Calculated properties

formula, space group, case, experiment, method, remark, result
Cl1 Te1 Y1(11-20) surface, "P63mc, #186", 8.5 Å slab, -, r2SCAN, -, ionisation energy 5.56 eV
stishovite (SiO2), "P42/mnm, #136", "(001) face, 5.3 Å slab", "SiO2 (amorphous): electron affinity = 0.9 eV (300 K, approximate)", r2SCAN, -, electron affinity 3.11 eV
As4 Si3, "P31c, #159", "Al replacing Si (Al(Si)) (site 2 of 2), substitution level 1/12", -, MACE-MPA-0 (machine-learned potential), -, substitutional energy -0.63 eV
Se1 Te1 W1, -, free-standing 2D crystal, -, revPBE, doubtful, ionisation energy 5.27 eV
Mg1 O6 V2(110) surface, "C2/m, #12", 13.0 Å slab, -, LDA+U, doubtful: it includes the strain energy of another functional's geometry, surface energy σ 0.93 J m⁻²
Cd3 Mg1 O5 Zn1, "Cm, #8", -, -, PBE+D3, doubtful: it includes the strain energy of another functional's geometry, mixing energy relative to MgZn4O5 and MgCd4O5 in the Cm structure 8.458 meV atom⁻¹
Ga4 Ru3, "C2/m, #12", at a (100) biaxial strain of -0.5%, -, PBEsol, -, unit-cell parameter a 11.72 Å; lattice parameter b 4.047 Å; c-axis length 5.072 Å
zincblende BP, "F-43m, #216", -, "BP (F-43m): smallest direct gap = 4.25 eV (film, photo- and electroreflectance)", vdW-DF-C09, -, computed min. direct gap 3.425 eV